Calculated properties

compound	space group	case	method	result	measured
HfTa<sub>2</sub>MoC<sub>4</sub>	No. 119	V<sub>Hf</sub><sup>×</sup>, 32-atom cell	r2SCAN	avg. 1NN radial relaxation around the defect (+ outward, − inward) -0.034 Å; displacement d<sub>max</sub> of the most displaced host atom 0.226 Å	-
Rb<sub>2</sub>Te<sub>5</sub>(001) slab	No. 12	10.2 Å film	HSE06	average nearest-neighbour interatomic distance 3.059 Å; z<sub>max</sub> − z<sub>min</sub> of the slab's atomic positions 8.270 Å; min. internuclear distance 2.787 Å	-
PtPd<sub>3</sub>Au<sub>2</sub>	No. 123	V<sub>Au</sub><sup>×</sup>, 24-atom cell	r2SCAN-L	D(E) averaged from about 0.4 eV below to about 0.4 eV above E<sub>F</sub> 1.194 states/eV per atom	-
Sr<sub>3</sub>ScTi<sub>2</sub>O<sub>9</sub>	No. 164	Zr<sub>Sr</sub> (site 2 of 2), 1 in 6	PBEsol	D(E) averaged from about 0.4 eV below to about 0.4 eV above E<sub>F</sub> 0.000 states/eV per atom	-
LaNi<sub>2</sub>Al<sub>5</sub>	No. 71	Mn<sub>Ni</sub>, 1 in 8	PBEsol	D(E) averaged from about 0.4 eV below to about 0.4 eV above E<sub>F</sub> 0.409 states/eV per atom; spin polarization P close to the Fermi level -5.93 %; M<sub>tot</sub> per cell 1.135 μB; max. atomic spin moment m<sub>s</sub> 1.259 μB	-
Ta3Ti2VC6	P-1	-	mBEEF	D(E) averaged from about 0.4 eV below to about 0.4 eV above E<sub>F</sub> 0.347 states/eV per atom	-
ZrNiSi(001) slab	No. 129	6.3 Å film	r2SCAN+rVV10	work function Φ 3.02 eV	-
Hf<sub>3</sub>ZrS<sub>7</sub>Se	No. 6	V<sub>S</sub><sup>×</sup> (site 1 of 7), 24-atom cell	r2SCAN+D3(BJ)	avg. 1NN radial relaxation around the defect (+ outward, − inward) 0.069 Å; displacement d<sub>max</sub> of the most displaced host atom 0.090 Å	-
LiH<sub>2</sub>SeI	No. 51	V<sub>H</sub><sup>×</sup>, 40-atom cell	r2SCAN	M<sub>tot</sub> per cell 1 μB; max. atomic spin moment m<sub>s</sub> 0.210 μB	-
15R-ZnS	-	-	PET-MAD-S 1.6 (machine-learned potential)	volume 19.6 Å³/atom	volume 19.85 Å³/atom (15-layer polytype, diffraction)
Ba<sub>2</sub>S	No. 129	P<sub>S</sub>, 1 in 8	WC	D(E) averaged from about 0.4 eV below to about 0.4 eV above E<sub>F</sub> 0.613 states/eV per atom	-
Zr<sub>3</sub>Ru<sub>2</sub>NiGa<sub>3</sub>	No. 189	-	PET-OMat-S (machine-learned potential)	C<sub>44</sub> 73.61 GPa; Hill-averaged Poisson ratio 0.328; speed of sound (longitudinal, polycrystalline) 5.147 km/s; transverse sound velocity v<sub>t</sub> of the polycrystalline aggregate 2.607 km/s; elastic Debye temperature θ<sub>D</sub> 340.2 K	-